formula & space group & system & method & remark & result & observed \\
\hline
YRu3AlSn & P6/mmm & - & MS2 & doubtful: it includes the strain energy of another functional's geometry & relative energy E_rel (reference: P-6m2 ordering) -0.312 meV per atom & - \\
C34H44 & P-1 & - & GW (G₀W₀@r2SCAN) & - & calculated band-gap energy 3.3 eV & - \\
CuSiBiS & R3m & - & DFT-PBEsol & without LO-TO splitting & highest-frequency Γ mode without LO–TO splitting 508 cm^-1 & - \\
KScBi2O6 & R3 & - & DFT-PBEsol & doubtful & ε_∞ (isotropic average) 7.969; static refractive index n(0) averaged over directions 2.823 & - \\
ErTi3N4 & P63/mmc & - & DFT-r2SCAN & - & calculated band-gap energy 0.0 eV & - \\
Cr7Ga & I4/mmm & - & DFT-r2SCAN & doubtful & minimum optical phonon frequency ω_min at the Γ point (imaginary modes negative) 164.6 cm^-1 & - \\
C28H14Cl2N4 & P-1 & +1.5% biaxial strain in the (001) plane & r2SCAN+D3(BJ) & - & atomic volume 11 Å³ per atom & unstrained C28H14Cl2N4 (P-1): volume 11.19 Å³/atom (274 K, diffraction) \\
BiNbO4 & P-1 & - & DFT-r2SCAN & - & atomic volume 14 Å³ per atom & volume 13.55 Å³/atom (diffraction) \\